Simulation summary

rocksalt zinc sulfide
functional: HSE06
theoretical energy gap: 0.73 eV
measured: ZnS (phase not stated): band gap 3.68 eV (300 K)

HgIn2S4 (space group Fd-3m)
functional: HSE06
theoretical energy gap: 1.50 eV
measured: band gap 1.67 eV (10 K, optical transmission)